First-principles data

CuSiTi (P6₃/mmc, hexagonal) | PBEsol | mean atomic volume: 13.3 Å^3/atom
beta-aluminum titanate, -1.2% (001) biaxial strain | r2SCAN | maximum first-shell bond length around oxygen: 2.154 Å | lattice strain perpendicular to the (001) planes: 1.024 %
AuBiPd₅ (P4/mmm, tetragonal) | PET-MAD-S 1.6 (machine-learned potential) (remark: without LO-TO splitting) | highest Γ-point phonon frequency: 184 cm⁻¹
La6Bi3PSe2 (C2/m) | PBEsol | bulk modulus B: 63 GPa
ordered GeS₁.₅Se₀.₅ (Cm, monoclinic) | evGW0@r²SCAN | calculated E_g (direct): 3.841 eV
La2CdPtO6 (R-3), +1.2% uniaxial strain along [1-100] | PBEsol | E(ε) − E(0): 0.623 meV/atom | applied uniaxial stress (σ > 0 for tension): 1.289 GPa
CrNaSe₂ (P3̄m1, trigonal), under 4.5 GPa pressure | LDA | net magnetic moment μ: 0.75 Bohr magnetons per atom; vs experiment: CrNaSe2 (R-3m) at ambient pressure: saturation moment per atom 0.75 μB (single crystal, in a saturating field, 2 K, SQUID magnetometry)
OSe₂TeY (P4/nmm, tetragonal), in the LaTeSe₂O lattice | HSE06 | mean density of states in a window of roughly ±0.2 eV centred on E_F: 0.122 states/eV per atom
CaFO (C2/m, monoclinic), +1.2% (001) biaxial strain | r²SCAN+rVV10 | mean atomic volume: 13.1 Å^3/atom
MnAgIn2Te4 (I-42m), +3% biaxial strain in the (001) plane, other dimensions held | HSE06 | calculated electronic band gap: 0.00 eV
AgK₅O₂Se (P4/mmm, tetragonal), +2% [001] uniaxial strain | HSE06 | mean atomic volume: 28.9 Å^3/atom
CFe₂RuZn (P4/mmm, tetragonal), +1.2% [001] uniaxial strain | PBEsol | mean atomic volume: 11.3 Å^3/atom